| Formula | Symmetry | Case | Functional | Result | measured |
|---|---|---|---|---|---|
| hexagonal Pb$_{2}$ReHf$_{6}$ | P$\bar{6}$2m | - | r2SCAN+rVV10 | E$_{form}$ -0.19 eV atom⁻¹ | - |
| BaMn2O4 | P21/m | - | r²SCAN | E$_{form}$ -2.42 eV atom⁻¹ | - |
| V2Mn3Ga | P-3m1 | - | r²SCAN | median-to-maximum ratio of the plasma frequencies along the three principal axes 0.99; planar-surface α$_{s}$ 48 %; visible light transmittance of a film 10 nm thick 20 %; negative of the ratio of the real to the imaginary part of the permittivity at 633 nm 0.00; reflectivity at 633 nm 50 %; 633 nm reflectivity contrast between light polarizations 4 points | - |
| rhombohedral InY$_{3}$O$_{6}$ | R$\bar{3}$ | - | HSE06 | calculated band gap E$_{g}$ 5.22 eV | Y1.5In0.5O3 (alloy, Ia-3): band gap 4.7 eV (film, UV-vis transmission) |
| triclinic Mo$_{2}$YLiO$_{8}$ | P$\bar{1}$ | (10$\bar{1}$) slab | r²SCAN | specific surface energy 0.49 J/m2 | - |
| orthorhombic Ta$_{3}$GaO$_{9}$ | Pmc2$_{1}$ | (001) slab | r²SCAN | specific surface energy 0.87 J/m2 | - |
| cubic InCu$_{4}$Y | F$\bar{4}$3m | - | r²SCAN | E$_{form}$ -0.30 eV atom⁻¹ | - |
| hexagonal HgNbZrC | P6$_{3}$mc | - | r²SCAN | mean atomic volume 16.8 Å^3/atom | - |
| hexagonal NbThSi$_{3}$ | P6$_{3}$/mmc | (10$\bar{1}$2) slab | r²SCAN | electron work function 4.00 eV | - |
| orthorhombic Rb$_{2}$O$_{2}$ | Immm | - | DD-r2SCANH with spin-orbit coupling | calculated band gap E$_{g}$ 5.60 eV | - |
| GdCu4In | F-43m | - | r²SCAN | mean atomic volume 15.6 Å^3/atom | - |
| MgSn(BO3)2 | R-3 | - | Boltzmann equation in the hybrid HSE06 | fractional contribution of the wave-like channel to κ$_{ph}$ at room temperature (BTE, HSE06 force constants) 1.81 %; lattice thermal conductivity anisotropy ratio κ$_{max}$/κ$_{min}$ at room temperature (BTE, HSE06) 1.48; lattice thermal conductivity along the least conductive direction at room temperature (BTE, HSE06) 10.73 W/m-K; mean phonon Γ/ω (HSE06, 300 K) 0.9 %; orientationally averaged κ$_{ph}$ at room temperature from the BTE with HSE06 force constants 14.20 W/m-K | - |